Simulation summary

1. wurtzite ZnSe (P63mc), +1% uniaxial strain along [11-20], other dimensions held: DFT (r2SCAN) (remark: without LO-TO splitting) ω_max(Γ) 211 1/cm; vs measured: unstrained ZnSe (zincblende, F-43m): highest zone-centre phonon = 207 cm⁻¹ (Raman scattering)
2. hcp aluminum (P6₃/mmc, #194), under uniaxial strain of +1.6% in the [0001] direction, other dimensions fixed: vdW-DF2 (remark: without LO-TO splitting) ω_max(Γ) 246 1/cm
3. SrCaZnAs₂ (Cmc2₁, #36): PET-OMAD-S (machine-learned potential) formation energy -1.01 eV/atom
4. AlB₃N₄ (P4̄m2, #115): DFT (r2SCAN) calculated energy gap 3.93 eV